With PET-MAD-S 1.6 (machine-learned potential), we obtain for rhombohedral Zn4CdSe5 (space group R3m, No. 160) ((0001)-plane biaxial strain: -0.75%) (remark: without LO-TO splitting) a highest optical phonon frequency at Γ of 241 cm-1.
With GFN1-xTB (tight binding), we obtain for tetradymite-type Bi2Se2Te (+1.5% (0001) biaxial strain, out-of-plane dimension fixed) (remark: without LO-TO splitting) a highest optical phonon frequency at Γ of 202 cm-1. In experiments on unstrained Bi2Se2Te (rhombohedral tetradymite-type, R-3m), the highest zone-centre phonon is 159 cm⁻¹ (300 K, polarised micro-Raman).
Calculations on rhombohedral SnGe4 (space group R3m, No. 160) (+0.8% [0001] uniaxial strain) with r²SCAN yield a lattice parameter a of 4.142 Å, a lattice parameter c of 51.24 Å, a density of 5.355 g/cc, a mean nearest-neighbour distance of 2.513 Å, a shortest Sn–X distance (X in the first shell) of 2.588 Å and a maximum first-shell Sn–neighbour separation r_max of 2.668 Å.
Calculations on tetragonal Zn3YMg2 (space group P4/mmm, No. 123) with r²SCAN (remark: doubtful) yield a density of states within about 0.2 eV of the Fermi energy of 0.431 states/eV per atom.
With r²SCAN, we obtain for monoclinic PtCaBaO3 (space group C2/m, No. 12) (remark: doubtful) a me* of 0.44 m0.
Calculations on rhombohedral BiMgCaI (space group R-3m, No. 166) with rVV10 (remark: without LO-TO splitting) yield a highest optical phonon frequency at Γ of 235 cm-1.
Calculations on monoclinic BiAlSe (space group P2_1/m, No. 11) (+1.2% [010] uniaxial strain) with LDA (remark: without LO-TO splitting) yield a highest optical phonon frequency at Γ of 385 cm-1.
With r²SCAN, we obtain for trigonal Ag2Cu3Pt (space group P-3m1, No. 164) (remark: doubtful) a lowest optical phonon frequency at Γ (imaginary shown as negative) of 42.11 cm-1.